Computed values

CV2 in Pbcn by MACE-MPA-0 (machine-learned potential) -> volume 11 Å³/atom; vs measured: volume = 10.99 Å³/atom (diffraction)
Cd3SSeTe in Imm2 by PBEsol -> volume 23 Å³/atom
BaEr$_2$NiO$_5$ in Immm by rigid-ion Morse (force field) -> volume 14 Å³/atom; vs measured: volume = 13.47 Å³/atom (294 K, diffraction)
AlIn$_5$P$_4$Sb$_2$ in Pm by BEEF-vdW -> volume 29 Å³/atom
In$_4$LuPt$_2$Y in Amm2 by HSE06 -> volume 22 Å³/atom
Ru$_2$Si$_4$Zr$_3$ in C2/m by r2SCAN -> volume 16 Å³/atom
Co$_4$Hf$_3$V in P4/mmm, -2% (001) biaxial strain by PBEsol -> volume 14 Å³/atom
Cd2Hg4S3Se3 in P3m1, +1.2% biaxial strain in the (0001) plane by Stillinger-Weber (force field) -> volume 27 Å³/atom
AlFe$_5$Ni$_6$ in Immm by r2SCAN -> volume 11 Å³/atom
Cs$_2$Cu$_2$HfSe$_4$ in C222 by PBEsol -> volume 27 Å³/atom
B20 AlPt in P2$_1$3 by EAM (force field) -> volume 15 Å³/atom
Co$_4$Ge$_4$Pt$_3$ in P3m1 by PET-OMat-S (machine-learned potential) -> volume 14 Å³/atom
N$_2$Pb$_2$Sr in P$\bar{3}$m1 by r2SCAN -> volume 21 Å³/atom
Mn$_8$Sn in I4/mmm by HSE06 -> volume 11 Å³/atom
SSeW in Pm, uniaxially strained by +1.5% along [001] by rev-vdW-DF2 -> volume 20 Å³/atom
Al$_3$Hf$_2$Zr$_2$ in P6/mmm, -1% (0001) biaxial strain by N12 -> volume 19 Å³/atom